Calculated properties

Crystal; Space group; Case; Theory; Remark; Result; measured
PbSi4C5; I-4; -; DFT (PBE); doubtful: it includes the strain energy of another functional's geometry; formation energy per atom 0.14 eV per atom; -
ordered CoNiGe0.5Si1.5; Pm; biaxial ε_∥ = -1.5%, (001) plane; SevenNet-0 (machine-learned potential); -; "E_strained − E_unstrained 2.848 meV per atom; mean biaxial stress (tension positive) -2.440 GPa"; -
TaRuRhCo; Pmmm; pressure: 7.5 GPa; DFT (PBE); -; "longest Ta–X distance (X = first-shell neighbor) 2.689 Å; volume change -2.668 %"; -
YSc6InN8; C2/m; pressure: 3 GPa; DFT (PBE); -; volume 11.9 Å^3/atom; -
fcc Ir; Fm-3m; -; DFT-LDA; -; volume 13.9 Å^3/atom; volume 14.15 Å³/atom (diffraction)
MnPSe3 (manganese phosphorus triselenide); C2/m; -; rev-vdW-DF2; -; "crystallographic density D_x 4.695 g/cc; mean NN distance 2.323 Å; lattice constant a 6.301 Å; cell length b 10.92 Å; unit-cell parameter c 6.948 Å; angle between the a and c axes of the conventional cell 107.2 °"; -
ordered Mg0.5Zn0.5O; P-6m2; (10-10) plane strained biaxially by -1.5%, remaining dimensions unchanged; DFT (PBE); -; calculated smallest direct gap 2.131 eV; Mg0.5Zn0.5O (alloy, P63mc): band gap 4.5 eV (film)
Fe2P (diiron phosphide); Fm-3m; using the Ir2P cell parameters; r2SCAN meta-GGA; -; magnetization M 2.01 μB/atom; unstrained Fe2P (hexagonal Fe2P type, P-62m): saturation moment per atom 0.9567 μB (magnetisation)
Mg6ZnO7; R-3m; uniaxially strained by +2% along [11-20]; r2SCAN meta-GGA; -; volume 9.5 Å^3/atom; -
Ta2NbW2C5; C2/m; uniaxially strained by +0.75% along [001]; r2SCAN meta-GGA; -; volume 10.9 Å^3/atom; -
Mo2IrCu; Pmm2; pressure: 4 GPa; DFT-LDA; -; "D(E_F) 0.659 states/eV per atom; mean carrier speed at the Fermi energy 4.149 10⁵ m/s"; -
WMo2ReS8; Imm2; +2.4% biaxial strain in the (010) plane, other dimensions held; PBE+D3(BJ); doubtful; D(E) averaged from about 0.4 eV below to about 0.4 eV above E_F 0.265 states/eV per atom; -
WMoO6; -; sheet, +1% uniaxial strain along a shortest lattice vector; DFT (PBE); doubtful; ionization potential 8.10 eV; -
ordered In0.75Ga0.25Se; P3m1; uniaxially strained by -2% along [1-100]; PBE0@PBE; -; calculated smallest direct gap 1.765 eV; -
SiO2 (silicon dioxide); I4/mmm; uniaxially strained by -3% along [100]; non-SCC DFTB (tight binding); -; volume 16.4 Å^3/atom; unstrained SiO2 (P3221): volume 12.57 Å³/atom (diffraction)
Mg2Ni3P; R-3m; uniaxially strained by +0.5% along [0001]; DFT (PBE); -; mean lateral strain ε_lat -0.129 %; -
ordered Ta1.5Nb0.5O5; Pm; biaxial ε_∥ = -0.8%, (001) plane; DFT-LDA; -; calculated smallest direct gap 2.459 eV; -
cubic perovskite cesium lead trifluoride; -; -; DFT (PBEsol); -; calculated smallest direct gap 2.603 eV; -
ZnSiN2 (zinc silicon nitride); P3m1; +2% axial strain along [0001] at fixed cross-section; DFT-LDA; -; average electron effective mass 0.26 m_e; -
Ga2AlN3; P-3m1; pressure: 8 GPa; GW (G₀W₀@PBE); -; calculated band-gap energy 2.42 eV; Ga2AlN3 (alloy, P63mc): band gap 4.09 eV (film, photoluminescence peak)
ordered Cs0.5Na0.5O4I; R-3m; -; PBE0@PBE; -; calculated band-gap energy 5.25 eV; -
NiFe; P4mm; started as Cmm2; DFT (PBE); -; formation energy per atom -0.04 eV per atom; -
CsAgCl2; P-3m1; -; r2SCAN meta-GGA; -; formation energy per atom -1.34 eV per atom; -
RbLaSn2O6; P4/mmm; -; DFT (PBE); -; "crystallographic density D_x 6.580 g/cc; mean NN distance 2.222 Å; lattice constant a 4.122 Å; unit-cell parameter c 8.283 Å; mean bond length between the Sn site and its 6 nearest neighbours 2.081 Å"; -
In2B2P3As; R3m; -; DFT (PBEsol); -; formation energy per atom 0.17 eV per atom; -
Pb2CGe; P-4m2; -; PW91; -; calculated band-gap energy 0.00 eV; -
Fe; Fm-3m; -; DFT (PBEsol); doubtful; volume 9.8 Å^3/atom; Fe (Im-3m): volume 11.78 Å³/atom (298 K, diffraction)
TiSi4C5; I-4m2; -; vdW-DF-C09; -; calculated band-gap energy 0.92 eV; -
ScGaAl2N4; Pm; +0.8% biaxial strain in the (001) plane; DFT-LDA; -; directionally averaged hole effective mass (harmonic mean) 3.617 m_e; -
BN (boron nitride); P63/mmc; relaxed from the NiAs structure type; HSE06 hybrid DFT; -; calculated band-gap energy 2.53 eV; BN (hexagonal, P63/mmc): band gap 6.4 eV (approximate)
rutile magnesium fluoride; -; uniaxially strained by -3% along [100]; SevenNet-0 (machine-learned potential); without LO-TO splitting; highest-frequency Γ mode without LO–TO splitting 476 1/cm; unstrained MgF2 (P42/mnm): highest zone-centre phonon 515 cm⁻¹ (polarized Raman scattering at room temperature)
HfCo6Ge6; P6/mmm; biaxial ε_∥ = -2.4%, (0001) plane; DFT (PBEsol); doubtful; E_strained − E_unstrained 18.71 meV per atom; -